DFT results

Calculations on GaCo$_5$ (#189) with r2SCAN, from the Fermi surface yield a ⟨ω$_p$⟩ of 5.55 eV. Calculations on Sn$_5$S$_6$ (#12) with r2SCAN+rVV10, from the Fermi surface yield a ⟨ω$_p$⟩ of 2.93 eV. Calculations on Sc$_4$SiN$_3$ (#194) with r2SCAN, from the Fermi surface yield a ⟨ω$_p$⟩ of 3.35 eV. Calculations on Zn$_3$Y$_2$ (#71) with r2SCAN, from the Fermi surface yield a ⟨ω$_p$⟩ of 4.15 eV. Calculations on Sc$_3$As$_2$S (#71) with r2SCAN, from the Fermi surface yield a ⟨ω$_p$⟩ of 4.15 eV. With r2SCAN, from the Fermi surface, we obtain for InAuMg (#216) a ⟨ω$_p$⟩ of 7.66 eV. Calculations on Ti$_3$C$_2$N (#164) with r2SCAN, from the Fermi surface yield a ⟨ω$_p$⟩ of 5.04 eV. When Co (P63/mmc) is measured, the plasma energy is 3.97 eV (Drude fit by eye to infrared optical constants). Calculations on Co (#225) with r2SCAN, from the Fermi surface yield a ⟨ω$_p$⟩ of 7.99 eV. Calculations on La3Bi2Se (P-3m1) with r2SCAN, from the Fermi surface yield a ⟨ω$_p$⟩ of 2.79 eV. Calculations on ZnNi$_6$Sb (#225) with r2SCAN, from the Fermi surface yield a ⟨ω$_p$⟩ of 3.41 eV. With r2SCAN+rVV10, from the Fermi surface, we obtain for Mo$_2$Nb$_3$ (#164) a ⟨ω$_p$⟩ of 6.50 eV. Calculations on SnW$_3$ (#223) with r2SCAN, from the Fermi surface yield a ⟨ω$_p$⟩ of 5.45 eV. Calculations on ScRu6P4 (P-6m2) with r2SCAN, from the Fermi surface yield a ⟨ω$_p$⟩ of 3.06 eV. Calculations on Nb$_2$Te (#129) with r2SCAN, from the Fermi surface yield a ⟨ω$_p$⟩ of 2.47 eV. Calculations on Pd$_8$Te (#139) with r2SCAN+rVV10, from the Fermi surface yield a ⟨ω$_p$⟩ of 4.38 eV. With r2SCAN, from the Fermi surface, we obtain for Ga$_4$RhNi$_3$ (#146) a ⟨ω$_p$⟩ of 4.05 eV. Calculations on LiHfS2 (R3m) with r2SCAN+rVV10, from the Fermi surface yield a ⟨ω$_p$⟩ of 4.31 eV. Calculations on Ta$_5$N$_6$ (#193) with r2SCAN, from the Fermi surface yield a ⟨ω$_p$⟩ of 3.07 eV. Calculations on GaCa$_2$ (#12) with r2SCAN, from the Fermi surface yield a ⟨ω$_p$⟩ of 2.59 eV. Calculations on Ti$_2$ZrSb (#131) with r2SCAN, from the Fermi surface yield a ⟨ω$_p$⟩ of 3.11 eV. Calculations on AlAu$_2$Zr$_3$ (#227) with r2SCAN, from the Fermi surface yield a ⟨ω$_p$⟩ of 1.84 eV. Calculations on NiRe$_3$Ti$_4$ (#229) with r2SCAN, from the Fermi surface yield a ⟨ω$_p$⟩ of 5.01 eV. Calculations on AcPd2Sn2 (Fddd) with r2SCAN, from the Fermi surface yield a ⟨ω$_p$⟩ of 3.64 eV. Calculations on MoRh2 (Pnma) with r2SCAN, from the Fermi surface yield a ⟨ω$_p$⟩ of 3.83 eV. With r2SCAN, from the Fermi surface, we obtain for MgAg3Sn (Cmcm) a ⟨ω$_p$⟩ of 6.09 eV. Calculations on WTiN$_2$ (#123) with r2SCAN, from the Fermi surface yield a ⟨ω$_p$⟩ of 8.67 eV. With r2SCAN, from the Fermi surface, we obtain for Li2AgSn (F-43m) a ⟨ω$_p$⟩ of 6.66 eV. With r2SCAN, from the Fermi surface, we obtain for Ga$_3$Co$_2$Y (#63) a ⟨ω$_p$⟩ of 2.74 eV. With r2SCAN+D4, from the Fermi surface, we obtain for ZrLiSb (#129) a ⟨ω$_p$⟩ of 2.64 eV. With r2SCAN, from the Fermi surface, we obtain for Ti$_4$N (#65) a ⟨ω$_p$⟩ of 2.72 eV. With r2SCAN, from the Fermi surface, we obtain for Al$_2$Au$_3$Cu$_4$ (#2) a ⟨ω$_p$⟩ of 6.93 eV. With r2SCAN, from the Fermi surface, we obtain for Hf$_3$MgN$_4$ (#221) a ⟨ω$_p$⟩ of 6.71 eV.